ordered W0.5Mo0.5Si2 (P4/mmm) (uniaxial strain ε = +1% along [110]) was studied in PET-OMat-S (machine-learned potential), where its strain energy equals 1.676 meV atom⁻¹ and its uniaxial stress (+ tensile, − compressive) equals 3.936 GPa.
Within PBEsol, HfZrGe2O8 (I-4) (ε_biax = +0.75% in the (001) plane) is found to have a strain perpendicular to the (001) plane of -0.613 %.
Within PBE, HfVSi4 (Amm2) (pressurized to 20 GPa) is found to have a volume of 13 Å3/atom.
Mo3ReS8 (P-6m2) (ε_biax = +0.8% in the (0001) plane) was studied in PBE+D3(BJ), where its volume equals 17 Å3/atom.
Within PBEsol, MgZn4S4Se (R3m) is found to have a volume of 20 Å3/atom.
Within PBEsol, NbCrSe2 (P-6m2) (remark: not the ground state) is found to have a volume of 20 Å3/atom.
NbMo (Pm-3m) was studied in vdW-DF-cx, where its volume equals 16 Å3/atom.
Within MS2, NaLiGa2Te4 (I-42m) (remark: doubtful: it includes the strain energy of another functional's geometry) is found to have an energy per atom referenced to the I-4 atomic arrangement of 43.57 meV atom⁻¹.
Within rev-vdW-DF2, WMoSeSTe2 (P3m1) is found to have a cell parameter a of 3.383 angstrom, a unit cell dimension c of 13.32 angstrom, a calculated density of 8.129 g/cm^3, a mean nearest-neighbour distance of 2.573 angstrom, a shortest center-to-vertex distance in the Mo coordination polyhedron of 2.442 angstrom and a maximum first-shell Mo–neighbour separation r_max of 2.727 angstrom.
Within PET-MAD-S 1.6 (machine-learned potential), Au4N3Br3 (C2) is found to have a volume of 20 Å3/atom.
Within LDA, Ba2SnPbO6 (P4/mmm) (remark: doubtful) is found to have a mean density of states in a window of roughly ±0.2 eV centred on E_F of 0.056 states/eV per atom.
HfPtSi (F-43m) (uniaxial strain ε = +3% along [001]) was studied in LAK, where its volume equals 19 Å3/atom. As measured, unstrained HfPtSi (Pnma) has a volume of 15.91 Å³/atom (diffraction).
cobalt aluminide (CoAl) (P213) ([110]–[001] shear strain: +3.6%) was studied in PET-OMAD-S (machine-learned potential), where its strain energy equals 3.262 meV atom⁻¹ and its shearing stress equals 2.515 GPa.
Within MACE-MPA-0 (machine-learned potential), Ge5Si9 (R3m) is found to have an elastic stiffness constant C44 of 39.56 GPa, a polycrystalline Poisson's ratio ν (Hill average) of 0.262, a Vickers hardness H_V from an empirical formula of 6.903 GPa, a longitudinal acoustic velocity (polycrystalline average) of 6.433 km/s, a transverse sound velocity v_t of the polycrystalline aggregate of 3.656 km/s and a Debye temperature Θ_D from the average sound velocity of 436.1 K.
simple cubic Se (Pm-3m) (at 4.5 GPa) was studied in r2SCAN, where its mean density of states in a window of roughly ±0.2 eV centred on E_F equals 0.429 states/eV per atom and its average v_F equals 17.39 10⁵ m/s.
TiSi2O6 (C2) (uniaxial strain ε = +1% along [010]) was studied in r2SCAN, where its maximum first-shell Ti–neighbour separation r_max equals 1.810 angstrom and its average transverse strain equals -0.019 %.